Task: estimate the PET-OMAD-S (machine-learned potential) result for ordered Zr0.5Ti0.5Si (Pmn21).
Answer: bulk modulus B_0 142 GPa

Q: What does GGA-PBE give for a neutral V vacancy (site 1 of 2) in VSiC2 (P3m1) (32-atom cell)?
A: The spin polarisation in the vicinity of the Fermi level is 11.59 %, the net magnetic moment of the simulation cell (spin only) is 0.807 Bohr magnetons and the largest single-site spin moment (m_max) is 0.163 Bohr magnetons.

When bulk GeO2 (rutile, P42/mnm) is measured, the band gap is 4.6 eV.
Task: estimate the HSE06@PBE result for the (0 0 1) face of α-cristobalite germanium dioxide (9.0 Å thick film).
Answer: calculated band gap E_g 4.07 eV

Q: What does GGA-PBE give for a (001) film of LiBr (about 14 Å thick, with Cu for the outermost Li)?
A: The electron affinity (EA) is 3.59 eV.

Task: estimate the GGA-PBE result for a sheet of Sb4Se5S.
Answer: mean nearest-neighbor separation 2.834 Å, distance between the outermost atomic planes 6.885 Å, length of lattice vector a 4.038 Å, cell length b 6.996 Å, average distance between Se and its 3 nearest neighbours 2.844 Å and average distance between S and its 3 nearest neighbours 2.931 Å

Task: estimate the GGA-PBEsol result for a neutral O vacancy (site 2 of 6) in CaMn2Si4O12 (C2) (38-atom cell, from the pure elements).
Answer: formation enthalpy 5.64 eV

Q: What does GGA-PBEsol give for Ga substituting for Al in ordered In0.5Al0.5Bi (P-4m2) (on 1 of 8 sublattice sites)?
A: The energy of substitution is -0.07 eV.

Task: estimate the r²SCAN result for β-molybdenum disilicide.
Answer: calculated minimum vertical band gap 0.688 eV

In experiments on Li2ZrO3 (C2/c), the smallest direct gap is 5.5 eV (powder, UV-vis diffuse reflectance).
Q: What does SCAN give for monoclinic lithium zirconate (C2/c)?
A: The calculated largest energy gap near the Fermi level is 4.427 eV and the calculated E_gap (HOMO-LUMO) is 4.427 eV.

Task: estimate the GGA-PBEsol result for ordered Ge0.75Si0.25 (P3m1).
Answer: length of lattice vector a 3.966 Å and c 13.01 Å

Task: estimate the PBE+D4 result for a neutral As-on-P antisite in In2GaPAs2 (P3m1) (24-atom cell).
Answer: calculated E_gap (HOMO-LUMO) 0.000 eV

Q: What does GGA-PBEsol give for a neutral N vacancy (next to 4 Mo and 2 W) in WMoN2 (Pmm2) (32-atom cell)?
A: The average outward relaxation of the first-neighbor shell around the defect is -0.014 Å and the greatest distance moved by any host atom is 0.040 Å.

Q: What does GGA-PBE give for the (11-20) face of iron palladium (R-3m) (9.5 Å thick film)?
A: The γ_surf is 1.64 J/m2.

Q: What does LDA give for the (0 0 1) face of manganese diselenide (Pa-3) (5.8 Å thick film) (remark: not the ground state)?
A: The largest single-site spin moment (m_max) is 3.220 Bohr magnetons.

Task: estimate the GGA-PBEsol result for the (1 0 0) face of PbSn4Se5 (I4/mmm) (8.5 Å thick film).
Answer: mean nearest-neighbor separation 2.787 Å, geometric slab thickness excluding atomic radii 6.472 Å and shortest interatomic distance 2.772 Å

Q: What does PBE+D3 give for a sheet of BiSbSe3 (R3m) (1 ML) (remark: doubtful: it includes the strain energy of another functional's geometry)?
A: The E_form is -0.27 eV per atom.

Q: What does GGA-PBE give for ordered PdNiGe0.5Si1.5 (Pm)?
A: The length of lattice vector a is 5.568 Å, the cell length b is 3.380 Å and the c is 5.988 Å.

Q: What does r²SCAN give for ordered Al0.25In0.75Sb0.75As0.25 (R3m) (remark: doubtful: it includes the strain energy of another functional's geometry)?
A: The excess enthalpy over a mechanical mixture of P-43m In4Sb3As and P-43m Al4Sb3As is 6.283 meV/atom.

Measurements on bulk LaCl3 (P63/m) find a band gap of 7.0 eV.
Q: What does r²SCAN give for the (0001) face of hexagonal lanthanum chloride (8.7 Å thick film)?
A: The calculated minimum vertical band gap is 4.352 eV.

As measured, the (110) surface of GaP (F-43m) has an ionisation energy of 5.98 eV (single crystal, (110) face, 1x1 surface).
Task: estimate the GGA-PBE result for the (110) surface of zinc-blende GaP (F-43m) (7.7 Å film).
Answer: VBM depth below vacuum 5.41 eV

Q: What does GGA-PBEsol give for the (11-20) face of wurtzite tin carbide (hydrogen-terminated film, 5.3 Å thick)?
A: The calculated band gap E_g is 2.92 eV.

Task: estimate the GGA-PBEsol result for the (11-20) face of ordered Ga0.5Al0.5N (P3m1) (9.4 Å thick film).
Answer: electron affinity (EA) 3.55 eV

Experiment gives BN (cubic, F-43m) an electron affinity of -0.3 eV.
Q: What does HSE06 give for the (10-10) face of w-boron nitride (P63mc) (6.6 Å thick film)?
A: The electron affinity (EA) is 0.93 eV.

Task: estimate the GGA-PBE result for PtPd3Si3Ge (Cc) (remark: doubtful: it includes the strain energy of another functional's geometry).
Answer: E_form -0.53 eV per atom

Q: What does PBE+D3(BJ) give for Zr2SeTe3 (P3m1)?
A: The DOS near E_F (about ±0.4 eV) is 0.481 states/eV per atom.

Q: What does GGA-PBEsol give for the (11-20) face of ordered In0.4Ga0.2Al0.4P (R3m) (6.0 Å thick film)?
A: The VBM depth below vacuum is 5.47 eV.

Q: What does PBE+D4 give for the (1 1 0) face of SrCaSbI (P4/mmm) (16.5 Å thick film)?
A: The electron affinity (EA) is 3.18 eV.

Experiment gives SnS2 (P-3m1) an electron affinity of 4.16 eV (single crystal, 300 K, slight surface contamination, possible band bending, XPS and IPES).
Task: estimate the HSEsol result for a sheet of 4H-tin disulfide (1 ML).
Answer: electron affinity (EA) 5.05 eV

Task: estimate the PET-OMat-S (machine-learned potential) result for Cd5S3SeTe (R3m).
Answer: average volume per atom 28.8 Å3/atom

Task: estimate the LDA result for anti-CdCl2-type diyttrium carbide.
Answer: DOS near E_F (about ±0.2 eV) 0.954 states/eV per atom and mean Fermi velocity ⟨v_F⟩ 2.148 10⁵ m/s

Q: What does r2SCAN+D3(BJ) give for a sheet of ordered WS1.5Se0.5 (Pm) (number of layers: 2)?
A: The average electron effective mass is 0.31 m_0.

Q: What does PBEsol+D3 give for a substitutional Sb atom in trigonal selenium (on 1 of 27 sublattice sites) (remark: doubtful: it includes the strain energy of another functional's geometry)?
A: The energy of substitution is -0.18 eV.